Q: What does r2SCAN+rVV10 give for tetragonal Ta2Sn in I4/mmm, No. 139?
A: The average volume per atom is 18.9 A^3/atom.

Task: estimate the rev-vdW-DF2 result for monoclinic Cu5Au in C2/m, No. 12 (remark: doubtful: it includes the strain energy of another functional's geometry).
Answer: enthalpy of formation 0.00 eV per atom

Q: What does v2-sregTM give for orthorhombic Ti2VAlN2 in Imm2, No. 44 (remark: doubtful: the average over energy may be far from the value at the Fermi level itself, and can even change the other way)?
A: The DOS within ~0.2 eV of EF is 0.616 states/eV per atom.

Q: What does HSE06 give for CsAg2YCl6 in R-3?
A: The lowest Γ-point phonon frequency excluding acoustic modes (imaginary reported as negative) is 28.24 cm-1.

In the lab, C2CuN2S2 (P-1) shows an ordered moment of 0.3 μB (for Cu, at 1.4 K, by neutron diffraction, on a powder).
Task: estimate the PBEsol+U+SOC result for C2CuN2S2 in P21/c.
Answer: largest atomic spin magnetic moment 0.468 μB and magnitude of the largest atomic orbital magnetic moment 0.061 μB

Task: estimate the PET-OMat-S (machine-learned potential) result for CsAcSeS in P2/m.
Answer: enthalpy of formation -1.84 eV per atom

Q: What does r2SCAN give for Mg2Zn2S3Te in Amm2 (remark: without LO-TO splitting)?
A: The highest optical phonon frequency at Γ is 386 cm-1.

Task: estimate the PBEsol result for orthorhombic TaRu in Cmmm, No. 65.
Answer: DOS within ~0.4 eV of EF 0.828 states/eV per atom

Task: estimate the PBEsol result for trigonal Mg2Pd in P-3m1, No. 164.
Answer: enthalpy of formation -0.47 eV per atom

Task: estimate the AM05 result for CsNaS in P-6m2.
Answer: reciprocal of the direction-averaged inverse hole effective mass 0.823 mₑ

Q: What does HSE06 give for monoclinic Ag2In2STe3 in C2, No. 5 (at p = 1.5 GPa)?
A: The theoretical smallest direct gap is 1.127 eV.

Q: What does PBEsol+DMFT give for Fe2P-type CoNiP?
A: The maximum dynamically screened moment of a d shell in the paramagnetic state is 0.224 μB, the max. instantaneous d moment is 1.394 μB and the quasiparticle mass enhancement 1/Z is 1.431.

Task: estimate the PET-OMAD-S (machine-learned potential) result for Tl2SnCd2Te4 in C2/m.
Answer: incompressibility 24 GPa

Q: What does PBEsol give for rhombohedral Pb2Cd3STe4 in R3m, No. 160 (remark: without LO-TO splitting)?
A: The highest optical phonon frequency at Γ is 245 cm-1.

Q: What does r2SCAN0 give for tetragonal TiSi4C5 in I-4m2, No. 119?
A: The theoretical smallest direct gap is 2.744 eV.

Task: estimate the HSE06 result for Hf3Al2B4 in R32.
Answer: average volume per atom 12.4 A^3/atom

Task: estimate the SevenNet-0 (machine-learned potential) result for tetragonal YLuV2O8 in I-4, No. 82 (remark: without LO-TO splitting).
Answer: highest optical phonon frequency at Γ 788 cm-1

Task: estimate the r2SCAN result for monoclinic InAl3AsSb3 in Cm, No. 8 ((001)-plane biaxial strain: +3%, cell clamped out of plane).
Answer: ΔE vs. the undeformed cell 20.16 meV per atom and ⟨σ∥⟩ (tension positive) 3.478 GPa

Task: estimate the r2SCAN result for cubic Ta2NbIr in Fm-3m, No. 225.
Answer: lowest Γ-point phonon frequency excluding acoustic modes (imaginary reported as negative) 144.5 cm-1

Task: estimate the r2SCAN result for La2SeSCl2 in Pmn21.
Answer: average electron effective mass 0.76 mₑ

Task: estimate the r2SCAN+D3(BJ) result for trigonal Sn3GeS2Se6 in P3m1, No. 156 (-2.4% [1-100] uniaxial strain).
Answer: ΔE vs. the undeformed cell 4.983 meV per atom and tension-positive uniaxial stress -2.724 GPa

Q: What does MS2 give for tetragonal Cs2TeCl4Br2 in I4/mmm, No. 139?
A: The theoretical energy band gap is 2.43 eV.

Task: estimate the AM05 result for tetragonal TaMo4 in I4/m, No. 87 (under biaxial strain of +3.6% in the (001) plane).
Answer: average volume per atom 16.4 A^3/atom

Task: estimate the OFR2 result for rock-salt zirconium nitride in Fm-3m, No. 225.
Answer: DOS within ~0.2 eV of EF 0.331 states/eV per atom and mean carrier speed at the Fermi energy 10.21 10⁵ m/s